MgC2 (magnesium acetylide) [P42/mnm] | HSE06+BSE | refractive index at 589 nm with excitons: 2.129
HfPtSi [F-43m], uniaxially strained by +1% along [001] | HSE06+BSE | refractive index at 589 nm with excitons: 4.538
CdB2SiO6 [R-3], on the lattice of CdB2GeO6 | G0W0+BSE | refractive index at 589 nm with excitons: 1.822
Mg3CdS4 [P-43m] | HSE06+BSE | refractive index at 589 nm with excitons: 2.312
Pb3Hf2O7 [I4/mmm] | HSE06+BSE | refractive index at 589 nm with excitons: 2.735
ScGaAl2N4 [Cmmm], uniaxially strained by -1.2% along [100] | HSE06+BSE | refractive index at 589 nm with excitons: 2.551
NaBa2CsCl6 [R3] | HSE06+BSE | refractive index at 589 nm with excitons: 1.757
Mg4ZrSnO8 [P2/m] | HSE06+BSE | refractive index at 589 nm with excitons: 1.956
RbGaO2 [I-42d] | G0W0+BSE | refractive index at 589 nm with excitons: 1.791
La2PbTiO6 [R-3] | HSE06+BSE | refractive index at 589 nm with excitons: 2.607
MgB2GeN4 [I-42m], pressure: 16 GPa | HSE06+BSE | refractive index at 589 nm with excitons: 2.287
monoclinic hafnia [P21/c], uniaxially strained by -3.6% along [100] | HSE06+BSE | refractive index at 589 nm with excitons: 2.235; vs experiment: HfO2 (monoclinic, P21/c): refractive index 2.01 (film, at 550 nm, spectroscopic ellipsometry)